Computed values

orthorhombic P3Cl [Cmc2_1, no. 36] was studied in r²SCAN+D3(BJ), where its lowest optical phonon at the zone centre (negative if imaginary) equals -152.3 cm⁻¹. Within DFT-PBEsol, orthorhombic Na2AgI3 [Immm, no. 71] (remark: without LO-TO splitting) is found to have a top optical phonon of 147 cm⁻¹. Within DFT (r2SCAN), hexagonal Mg6PtGa2 [P-62m, no. 189] (remark: doubtful: the k-mesh, or the interpolation on it, may be too coarse) is found to have a lattice constant a of 7.778 Å and a lattice constant c of 3.272 Å. tetragonal AuNi5Sn2 [I4/mmm, no. 139] was studied in DFT (LDA) (remark: doubtful: the average over energy may be far from the value at the Fermi level itself, and can even change the other way), where its density of states within about 0.2 eV of the Fermi level equals 0.486 states/eV per atom. orthorhombic YScB4 [Immm, no. 71] was studied in DFT-PBEsol, where its energy of formation equals -0.72 eV per atom. L21 MnPd2Sn was studied in optB86b-vdW, where its density of states within about 0.2 eV of the Fermi level equals 0.486 states/eV per atom, its mean Fermi velocity equals 6.146 10⁵ m/s, its spin polarisation near the Fermi level equals -21.48 % and its largest spin moment on one atom equals 3.825 μB. When it is measured, the ordered moment is 4.2 μB (for Mn). tetragonal Ti4IrAg [P4/mmm, no. 123] was studied in hybrid DFT (HSE06), where its elastic constant C33 equals 178.6 GPa, its elastic constant C44 equals 100.5 GPa, its Poisson's ratio (Hill average) equals 0.263, its longitudinal speed of sound in a polycrystal equals 5.593 km/s, its transverse speed of sound in a polycrystal equals 3.170 km/s and its elastic Debye temperature equals 414.1 K. Within HISS, orthorhombic Ca2Co2BSi [Immm, no. 71] (remark: without LO-TO splitting) is found to have a top optical phonon of 819 cm⁻¹. trigonal SiS2 [P3_221, no. 154] (pressurized to 3 GPa) was studied in HISS, where its lowest optical phonon at the zone centre (negative if imaginary) equals 75.52 cm⁻¹. trigonal Pb3SrNb2O9 [P-3m1, no. 164] was studied in AM05 (remark: doubtful), where its hole mass (harmonic mean over directions) equals 2.654 m_e. Within HSE06+D3(BJ), La4AsPBr4 [C2/m] is found to have a density of states within about 0.2 eV of the Fermi level of 0.261 states/eV per atom. orthorhombic W2IrPt [Pmm2, no. 25] was studied in DFT-PBEsol, where its bulk modulus equals 347 GPa. Within LC-ωPBE, Cd2MgHg2ZnS6 [Cm] is found to have a computed band gap of 6.85 eV. Within mBEEF, rhombohedral LiN3 [R-3m, no. 166] is found to have a volume of 11.1 Å³ per atom. Within DFT (LDA), tetragonal Bi2N [I4_1/amd, no. 141] is found to have a density of states within about 0.2 eV of the Fermi level of 0.351 states/eV per atom. trigonal ordered Ba0.25Ca0.75Al2 [P3m1, no. 156] was studied in HISS+SOC, where its density of states within about 0.4 eV of the Fermi level equals 0.370 states/eV per atom. Within rVV10, rhombohedral CIN [R3m, no. 160] (remark: without LO-TO splitting) is found to have a top optical phonon of 2142 cm⁻¹. Experimentally, it has a highest zone-centre phonon of 2172 cm⁻¹ (78 K, Raman). trigonal ordered Zn0.5Hg0.5Se0.25Te0.75 [P3m1, no. 156] (-1.6% isotropic strain within the (10-10) plane) was studied in PET-MAD-S 1.6 (machine-learned potential), where its volume equals 30.0 Å³ per atom. Within DFT-PBEsol, tetragonal ordered Mg0.5Zn0.5SnAs2 [I-4, no. 82] (remark: doubtful) is found to have a lattice thermal conductivity along the c axis at 300 K of 9.607 W/(m K). Within PET-MAD-S 1.6 (machine-learned potential), trigonal Mg3Pd4Zn2 [P-3m1, no. 164] is found to have a bulk modulus of 98 GPa. tetragonal FePdPt2 [P4/mmm, no. 123] was studied in DFT (r2SCAN), where its density equals 15.72 g/cm³, its mean distance to the nearest neighbour equals 2.740 Å, its mean distance from Pt to its 12 nearest neighbours equals 2.743 Å and its mean distance from Pd to its 12 nearest neighbours equals 2.743 Å. Within DFT-PBEsol, Pt3Si2 [R-3m] is found to have a lowest optical phonon at the zone centre (negative if imaginary) of -107.4 cm⁻¹. monoclinic ordered In1.5Ga0.5S2Te [Cm, no. 8] was studied in DFT-PBEsol, where its volume equals 29.6 Å³ per atom. Within DFT-PBEsol, tetragonal Pd5AlGe [P4/mmm, no. 123] (lattice parameters set to Pd5SnGe values) is found to have a density of states within about 0.2 eV of the Fermi level of 0.368 states/eV per atom.